First-principles data

Task: estimate the PBEsol + spin-orbit coupling result for SrPt3Al2 [P6/mmm].
Answer: ħω_p 5.0 eV, RMS Fermi speed 0.82 ×10⁶ m/s, density of states at the Fermi level for both spins 0.25 per eV per atom, electron-phonon coupling parameter λ_ep 0.26, transport e-ph coupling strength (λ_tr) 0.31 and energy below which phonons contribute 50% of the transport coupling constant λ_tr 9.9 meV

As measured, LaRhSi3 (I4mm) has an electron–phonon coupling constant of 0.5 (BaNiSn3-type tetragonal, ceramic, by McMillan's formula, specific heat with McMillan inversion).
Q: What does DFT-r2SCAN give for LaRhSi3 [I4mm, tetragonal]?
A: The ħω_p is 4.3 eV, the RMS Fermi speed is 0.58 ×10⁶ m/s, the density of states at the Fermi level for both spins is 0.37 per eV per atom, the electron-phonon coupling parameter λ_ep is 0.54, the transport e-ph coupling strength (λ_tr) is 0.51 and the energy below which phonons contribute 50% of the transport coupling constant λ_tr is 20 meV.

Q: What does DFT-r2SCAN give for NdRhSi3 [I4mm, tetragonal]?
A: The ħω_p is 4.4 eV, the RMS Fermi speed is 0.63 ×10⁶ m/s, the density of states at the Fermi level for both spins is 0.32 per eV per atom, the electron-phonon coupling parameter λ_ep is 0.51, the transport e-ph coupling strength (λ_tr) is 0.50 and the energy below which phonons contribute 50% of the transport coupling constant λ_tr is 17 meV.

Task: estimate the PBEsol + spin-orbit coupling result for sudburyite (PdSb) [P63/mmc].
Answer: plasma energy ħω_p along a 6.6 eV and Drude plasma energy ħω_p in the c direction 6.4 eV

Q: What does DFT-r2SCAN give for ZrNi4P2 [P4_2/mnm, tetragonal]?
A: The plasma energy ħω_p along a is 3.2 eV and the Drude plasma energy ħω_p in the c direction is 3.6 eV.

Task: estimate the DFT-r2SCAN result for Cu2Cd Laves phase [P6_3/mmc, hexagonal].
Answer: ħω_p 7.0 eV, RMS Fermi speed 0.89 ×10⁶ m/s, density of states at the Fermi level for both spins 0.34 per eV per atom, electron-phonon coupling parameter λ_ep 0.29, transport e-ph coupling strength (λ_tr) 0.29 and energy below which phonons contribute 50% of the transport coupling constant λ_tr 12 meV

Task: estimate the DFT-r2SCAN result for Ba2Bi [I4/mmm, tetragonal].
Answer: ħω_p 1.8 eV, RMS Fermi speed 0.37 ×10⁶ m/s, logarithmic moment ω_ln of the Eliashberg function 5.9 meV, ħω̄_2 6.6 meV, electron-phonon coupling constant λ times mean square phonon energy 15 meV² and phonon energy at which the cumulative electron-phonon coupling λ(ω) reaches half its total 5.2 meV

Q: What does DFT-r2SCAN give for Ni2HfSb [P63/mmc]?
A: The ħω_p is 3.4 eV, the RMS Fermi speed is 0.31 ×10⁶ m/s, the density of states at the Fermi level for both spins is 0.70 per eV per atom, the electron-phonon coupling parameter λ_ep is 0.48, the transport e-ph coupling strength (λ_tr) is 0.52 and the energy below which phonons contribute 50% of the transport coupling constant λ_tr is 13 meV.